Computed values

Ge5Si3 (No. 156), biaxially strained by +2.4% in the (0001) plane by Tersoff (force field) -> volume 22.4 Å³/atom
AlAuK2I6 (No. 123), at 4 GPa by DFT-PBE -> volume 34.4 Å³/atom
NiAs-type BiPt by PET-OMat-S (machine-learned potential) -> volume 23.6 Å³/atom; vs experiment: volume 22.13 Å³/atom (diffraction)
Zn6Cd2S5Se3 (No. 156), biaxially strained by +1% in the (11-20) plane by Stillinger-Weber (force field) -> volume 22.3 Å³/atom
PdPt3GeSi3 (No. 6), +2% uniaxial strain parallel to [100] by DFT (LDA) -> volume 15.0 Å³/atom
Mo3W4N7 (No. 187), biaxially strained by -2.4% in the (11-20) plane by DFT (r2SCAN) -> volume 9.9 Å³/atom
PdPtRb4F12 (No. 166), at 1.5 GPa by PET-MAD-S 1.6+D3(BJ) (machine-learned potential) -> volume 15.9 Å³/atom
Zn5La (No. 191) by DFT-PBE -> volume 18.5 Å³/atom; vs experiment: volume 18.36 Å³/atom (296 K, diffraction)
In2SbAs (No. 115), at 4 GPa by DFT-PBE -> volume 30.5 Å³/atom
ZnCdS2 (No. 160) by PBEsol+D3 -> volume 21.6 Å³/atom
Ru2NbZrSi2 (No. 6), at 6 GPa by DFT-PBEsol -> volume 14.7 Å³/atom
Hg5Se2Te3 (No. 160), biaxially strained by +2% in the (001) plane by DFT-PBEsol -> volume 33.9 Å³/atom
Co8Nb3Ti (No. 115) by DFT-PBEsol -> volume 12.1 Å³/atom
InAgLi2 (No. 216) by rev-vdW-DF2 -> volume 17.9 Å³/atom; vs experiment: volume 17.74 Å³/atom (diffraction)
B1 ZrN by DFT-PBEsol -> volume 11.8 Å³/atom; vs experiment: volume 11.99 Å³/atom (diffraction)
Sn6In3PdAu2 (No. 8) by MACE-MPA-0 (machine-learned potential) -> volume 26.4 Å³/atom